Calculated properties

HSE06 gives LiBi₂SbO₆ (P2/c, No. 13) an E_form of -1.3 eV per atom.
r2SCAN gives Re5FeB2 (Amm2) a largest local moment of 2.32 Bohr magnetons, a saturation magnetic polarisation Js of 0.00 T, an absolute DOS spin polarization at EF of 0.0 % and an energy by which FM order is favored over the best competing order of -16 meV per magnetic atom.
r2SCAN+rVV10 gives AgYSe₂ (P3̄m1, No. 164) an E_form of -1.4 eV per atom.
r2SCAN+U+rVV10 predicts that TiVMo₂O₆ (R3, No. 146) has a largest local moment of 2.00 Bohr magnetons, a saturation magnetic polarisation Js of 0.00 T and an energy by which FM order is favored over the best competing order of -255.6 meV per magnetic atom.
PBEsol+DMFT at 600 K, paramagnetic gives Ni₄O₅ (I4/m, No. 87) (double counting: following, kelvin: 600) a PM-state E_gap (DMFT) of 0.0 eV, a DMFT mass enhancement of 5.8, a γ per formula unit (DMFT) of 87.7 mJ/(mol K²), a largest long-lived local moment along one axis in paramagnetic DMFT of 1.3 Bohr magnetons and a largest instantaneous local magnetic moment along one axis from DMFT of 1.65 Bohr magnetons.
PBEsol, harmonic predicts that CsCu2As (Fd-3m) (element: Cs) has a lowest Γ-point optical phonon frequency (PBEsol, negative if imaginary) of -17 cm⁻¹, a GGA-PBEsol frequency of the top Gamma-point phonon excluding the LO shift of 348 cm⁻¹, a lowest phonon frequency at cell-doubling q-points (PBEsol, negative if imaginary) of -43 cm⁻¹, a largest imaginary phonon frequency from PBEsol (shown as negative, 0 if none) of -43 cm⁻¹ and a maximum phonon frequency (PBEsol) of 349 cm⁻¹.
As measured, LiInSe2 (Pna21) has a band gap of 2.83 eV (300 K, UV-vis-NIR transmission) and a density of 4.47 g/cm³ (orthorhombic). HSE06 predicts that LiInSe2 (Pna21) has a calculated smallest valence-to-conduction band separation at the same k-point of 2.64 eV, a density of 4.38 g cm⁻³ and a signed distance to the hull of all other phases (positive above) of -83 meV per atom.
PBE gives IrP (P6₃/mmc, No. 194) (no spin) a bulk modulus B0 of 224 GPa.